When Sr₃Ru(CN)₄ in P1̄ is calculated with r2SCAN+rVV10, the density is 3.79 g/cm³, the energy above competing phases is 87 meV/atom and the cohesive energy is 5.85 eV/atom.
When CsRbBr5Cl in Pmn21 is calculated with r2SCAN+rVV10, the formation energy is -1.14 eV per atom.
When Cd2PI in Pmc21 is calculated with HSE06+D3, the volume is 30.3 Å³ per atom.
We ran DFT-r2SCAN on LaZnPO in P4/nmm and found that its density is 5.75 g/cm³, its energy above competing phases is -115 meV/atom and its cohesive energy is 5.00 eV/atom.
We ran DFT-r2SCAN on MnFeO₄ in Cmmm (remark: the magnetic order is undecided) and found that its largest atomic moment is 2.46 μB, its magnetisation is 0.22 T, its size of the spin polarisation at Fermi level is 93 % and its lead of parallel spins over the best other order is -144 meV per magnetic atom.
We ran DFT-r2SCAN on K₃(CO₃)F in R3m and found that its largest coupling of a longitudinal thickness vibration is 4.4 %, its largest longitudinal piezoelectric strain coefficient is 16.3 pC/N, its largest longitudinal piezoelectric stress coefficient is 0.33 C/m², its largest longitudinal piezoelectric voltage coefficient is 211.5 mV m/N, its hydrostatic piezoelectric coefficient is 7.6 pC/N and its largest piezoelectric shear coefficient is 16.9 pC/N.
When Hf₂Cl₇ in C2 is calculated with DFT-r2SCAN, the electronic permittivity is 3.76.
We ran HSE06+D3 on KBr3 in R-3m and found that its formation energy is -0.96 eV per atom.
We ran DD-r2SCANH with spin-orbit coupling on Sr4H4I3Br in P4mm and found that its computed band gap is 5.11 eV.
When Li₂Pt₂ZnGe₂ in Pmm2 (wavelength: 633, thickness: 10) is calculated with PBEsol, for the best-conducting or the mean polarisation (remark: above a zero of ε1 at 2.67 eV that is too damped to count), the energy of the lowest plasmon for the best-conducting or the mean polarisation is 14.72 eV.
We ran DFT-r2SCAN on Ca₂Ti₃O₈ in C2/m and found that its computed least direct gap is 3.42 eV.
We ran DFT-r2SCAN on Y(CO3)F in P-6m2 and found that its density is 3.11 g/cm³ and its cohesive energy is 6.36 eV/atom.
When Li₂WO₃(TeO₃) in P3 is calculated with DFT-HSE06, the computed least direct gap is 3.98 eV.
We ran DFT-HSE06 on Ta₂O₃F₄ in Cmcm and found that its computed band gap is 4.74 eV.
When La₃AgGeSe₇ in P6₃ is calculated with DFT-r2SCAN, the volume is 26.4 Å³ per atom.
When Mg₂RhB₆ in Cmmm is calculated with DFT-r2SCAN, the formation energy is -0.27 eV per atom.
We ran DFT-r2SCAN on AlVO4 in P3121 and found that its volume is 15.5 Å³ per atom.
We ran r2SCAN+rVV10 on CuMg₂IBr₄ in P2₁/m (remark: or more) and found that its hole mass in the heaviest direction is 50 mₑ.
We ran DFT-r2SCAN on YCoSi in Pnma and found that its largest atomic moment is 1.09 μB, its magnetisation is 0.00 T, its size of the spin polarisation at Fermi level is 0.0 % and its lead of parallel spins over the best other order is -40 meV per magnetic atom.
When Na6ZrO5 in I4mm is calculated with DFT-r2SCAN, the hydrostatic piezoelectric coefficient is 4.4 pC/N, the least principal strain coefficient in a field along the polar axis is -1.1 pC/N, the largest piezoelectric shear coefficient is 5.5 pC/N and the largest coupling of a shear thickness vibration is 1.6 %.
When MoSi in P2₁3 is calculated with DFT-r2SCAN, the formation energy is -0.32 eV per atom.
We ran r2SCAN+rVV10 on Li2ThP2 in P-3m1 and found that its static dielectric constant is 19.9.
When InTiTaN4 in Ima2 is calculated with DFT-r2SCAN, the volume is 12.3 Å³ per atom.
When AgBaLuSe₃ in Cmcm is calculated with G0W0 from r2SCAN, the least direct gap by G0W0 from r2SCAN is 2.75 eV and the excess of the least direct gap over the band gap by G0W0 from r2SCAN is 0.28 eV.
We ran the Wannier-Mott model (on r2SCAN's masses and permittivity) on HgWO₄ in I4₁/a and found that its radius of the exciton by the Wannier-Mott model is 5.9 Å and its binding energy of the exciton by the Wannier-Mott model is 0.243 eV.
When Zn₅N₂Te₂ in C2 is calculated with DFT-r2SCAN, the net magnetic moment is 0.00 μB per atom.
We ran DFT-r2SCAN on ScZr2Se4 in Cmmm and found that its net magnetic moment is 0.00 μB per atom.
We ran DFT-r2SCAN on PdH in P6₃mc and found that its logarithmic mean energy of the phonons that couple is 22.8 meV, its London penetration depth without defects in r2SCAN is 36 nm, its coherence length without defects in r2SCAN is 402 nm, its spread of the superconducting gap over the Fermi surface in r2SCAN is 82 % and its product of λ and the phonons' mean square energy in r2SCAN is 1821 meV².
We ran r2SCAN+rVV10 on TaWTe in P4/nmm and found that its density is 13.21 g/cm³, its energy above competing phases is 215 meV/atom, its cohesive energy is 6.47 eV/atom and its states at Fermi level is 0.47 per eV per atom.
When BaTaNbO₆ in Pmc2₁ is calculated with PBEsol, Reuss's bound at 300 K, the Reuss bulk modulus at 300 K by PBEsol is 112.4 GPa.
We ran DFT-r2SCAN on KGe in Cmcm and found that its volume is 33.1 Å³ per atom. In experiments on KGe (P-43n), the volume is 32.65 Å³/atom (296 K, diffraction).
When BaB₈O₆ in C2/m is calculated with DFT-r2SCAN, the computed least direct gap is 1.43 eV.